{"compound": "TaIrCu4", "space_group": "F-43m", "method": "LDA", "Poisson's ratio (Voigt–Reuss–Hill average)": 0.314, "isotropic aggregate V_P [km/s]": 5.376, "speed of sound (shear waves, polycrystal) [km/s]": 2.798, "θ_D from the mean sound velocity [K]": 406.1}
{"compound": "HfO2", "space_group": "Pa-3", "system": "on the lattice of PtO2", "method": "M06-SX", "average electron effective mass [m_e]": 0.55}
{"compound": "BaClI", "space_group": "C2/m", "method": "HSE", "calculated min. direct gap [eV]": 5.414}
{"compound": "Cu3N", "space_group": "Pm-3m", "system": "+3.6% shear strain between [001] and [110]", "method": "r²SCAN", "energy relative to the unstrained structure [meV atom⁻¹]": 1.112, "tangential stress [GPa]": 0.730}
{"compound": "ZrO2", "space_group": "Pbca", "method": "r²SCAN", "average volume per atom [Å³/atom]": 13.4, "experiment": "ZrO2 (P21/c): volume = 11.70 Å³/atom (diffraction)"}
{"compound": "AgAuGa2Te8", "space_group": "P-1", "method": "r2SCAN+SOC", "N(E) within ~0.4 eV of E_F [states/eV per atom]": 0.417}
{"compound": "NiAg5", "space_group": "Cmmm", "method": "optB88-vdW", "N(E) within ~0.2 eV of E_F [states/eV per atom]": 0.371}
{"compound": "Sc4TaTiCo6", "space_group": "I4/mmm", "method": "r²SCAN", "remark": "doubtful", "calculated density [g/cm3]": 7.038, "mean NN distance [Å]": 2.642, "lattice parameter along the a axis [Å]": 4.369, "unit cell dimension c [Å]": 18.84, "mean Ti-site bond distance (CN = 8) [Å]": 2.593}
{"compound": "Ti8CdCu3", "space_group": "C2/m", "method": "LDA", "N(E) within ~0.4 eV of E_F [states/eV per atom]": 0.944}
{"compound": "Co3PtN", "space_group": "P-4m2", "method": "LDA", "remark": "not the ground state; doubtful: it includes the strain energy of another functional's geometry", "heat of formation [eV per atom]": -0.11}
{"compound": "BeZn2Te2Se", "space_group": "Cm", "method": "HSE", "calculated E_g [eV]": 2.36}
{"compound": "B2 WMo", "space_group": "Pm-3m", "system": "-1% biaxial strain in the (001) plane", "method": "TPSS", "N(E) within ~0.2 eV of E_F [states/eV per atom]": 0.512, "mean Fermi velocity ⟨v_F⟩ [10⁵ m/s]": 6.440, "energy relative to the unstrained structure [meV atom⁻¹]": 5.685, "average in-plane stress (tensile positive) [GPa]": -5.909}
{"compound": "Ti4P5", "space_group": "I4/m", "method": "N12", "remark": "doubtful: it includes the strain energy of another functional's geometry", "heat of formation [eV per atom]": -0.93}
{"compound": "cubic inverse perovskite Ca3GeO", "system": "+1% biaxial strain in the (001) plane", "method": "PET-OMAD-S (machine-learned potential)", "average volume per atom [Å³/atom]": 20.7, "experiment": "unstrained Ca3GeO (Pm-3m): volume = 21.14 Å³/atom (diffraction)"}
{"compound": "Sn2Cd2SeTe3", "space_group": "R-3m", "system": "on the lattice of Sn2Hg2SeTe3", "method": "r²SCAN", "calculated E_g [eV]": 0.00}
{"compound": "C4H12I4N2", "space_group": "P-1", "system": "at 1.5 GPa", "method": "mTASK", "calculated min. direct gap [eV]": 2.723}